Calculated properties

## zinc-blende BeS in F-43m
GGA-PBE results
V/N: 14.6 A^3/atom

## Mg2Si (dimagnesium silicide) in Fm-3m
WC results
V/N: 21.5 A^3/atom
measured: volume = 21.22 Å³/atom (diffraction)

## K4BrF3 in Pm-3m
PET-OMAD-S (machine-learned potential) results
V/N: 24.5 A^3/atom

## CdTe (cadmium(II) telluride), ε_biax = +1.2% in the (001) plane
GGA-PBEsol results
V/N: 34.5 A^3/atom
measured: unstrained CdTe (F-43m): volume = 34.01 Å³/atom (diffraction)

## InBN2 in P-4m2, -1% biaxial strain in the (001) plane
GGA-PBEsol results
V/N: 9.7 A^3/atom

## cubic diamond (carbon), +0.8% strain applied along the [001] axis
RPBE results
V/N: 5.8 A^3/atom
measured: unstrained C (Fd-3m): volume = 5.67 Å³/atom (diffraction)

## BeLiPS4 in I-4
GGA-PBEsol results
V/N: 18.7 A^3/atom

## beta-carborundum, ε_biax = +0.5% in the (001) plane
GGA-PBE results
V/N: 10.6 A^3/atom
measured: unstrained SiC (F-43m): volume = 10.35 Å³/atom (diffraction)

## ZnCd3Te4 in P-43m
GGA-PBEsol results
V/N: 32.6 A^3/atom

## Al in I41/amd
CHGNet 0.3.0 (machine-learned potential) results
V/N: 18.9 A^3/atom
measured: Al (Fm-3m): volume = 16.41 Å³/atom (diffraction)

## CrB-type CaSi in Cmcm, at 2 GPa
PET-MAD-S 1.6 (machine-learned potential) results
V/N: 22.9 A^3/atom
measured: CaSi (Cmcm) at ambient pressure: volume = 24.22 Å³/atom (diffraction)

## Ge2SiC in P-4m2, -1.5% biaxial strain in the (001) plane
r2SCAN meta-GGA results
V/N: 16.1 A^3/atom